formula  symmetry  case  functional  remark  result  experiment
ordered PtSi0.25Ge0.75  #6  +1% biaxial strain in the (100) plane  DFT (PBEsol)  -  density of states within about 0.2 eV of the Fermi level 0.258 states/eV per atom; energy relative to the unstrained cell 2.141 meV/atom; mean in-plane stress, positive in tension 2.218 GPa  -
Br1 Cl1 O2 Sb2  -  two-dimensional (2D) nanosheet  HSE06 hybrid DFT  -  calculated smallest direct gap 2.804 eV  -
elemental gallium-II  #220  +0.8% uniaxial strain along [111]  r2SCAN meta-GGA  -  lattice constant a 5.982 Å; density 6.489 g/cm³; mean distance to the nearest neighbour 2.789 Å; shortest distance from Ga to its first shell of neighbours 2.789 Å; longest distance from Ga to its first shell of neighbours 2.807 Å; mean transverse strain -0.319 %  unstrained Ga (Cmce): density = 5.904 g/cm³ (near STP)
B5 Ga1 N4 P2  #8  -  DFT-LDA  -  calculated smallest direct gap 1.349 eV  -
Ba1 O9 Sr2 Ti3  #123  +0.8% biaxial strain in the (001) plane  r2SCAN meta-GGA  -  lattice constant a 3.973 Å; lattice constant c 11.77 Å; density 5.365 g/cm³; mean distance to the nearest neighbour 2.128 Å; shortest distance from O to its first shell of neighbours 1.933 Å; longest distance from O to its first shell of neighbours 2.009 Å  -
Bi1 C2 V1  #186  -  PET-OMAD-S+D3(BJ) (machine-learned potential)  doubtful: it relaxed to a cell whose proportions differ from the given one's by over 8%  volume 15.5 Å³/atom  -
Ba1 Bi2 Mn2  #139  +2.4% biaxial strain in the (100) plane  DFT (PBEsol)  -  largest spin moment on one atom 3.746 μB; energy relative to the unstrained cell 6.863 meV/atom; mean in-plane stress, positive in tension 1.760 GPa  unstrained Ba1 Bi2 Mn2 (ThCr2Si2-type, I4/mmm): ordered moment = 3.83 μB (single crystal, for Mn, 4 K, single-crystal neutron diffraction)
theta-aluminum(III) oxide  -  -  GW (G₀W₀@PBE)  -  calculated smallest direct gap 7.593 eV  Al2O3 (corundum (alpha), R-3c): optical gap = 8.8 eV (300 K, optical spectroscopy)
RuCoNi  I4mm  -  r2SCAN meta-GGA  -  density of states within about 0.2 eV of the Fermi level 1.128 states/eV per atom; mean Fermi velocity 3.383 10⁵ m/s; spin polarisation near the Fermi level -16.50 %; largest spin moment on one atom 1.785 μB  -
wurtzite BAs  P63mc  -  MACE-MPA-0+D3(BJ) (machine-learned potential)  -  volume 13.8 Å³/atom  BAs (F-43m): volume = 13.63 Å³/atom (diffraction)
As2 Ga3 Sb1  #20  -  RPBE+D3  doubtful: it includes the strain energy of another functional's geometry  formation energy -0.28 eV/atom  -
As3 Ga1 In3 P1  #25  -  MACE-MPA-0 (machine-learned potential)  -  lowest optical phonon at the zone centre (negative if imaginary) 51.63 cm⁻¹  -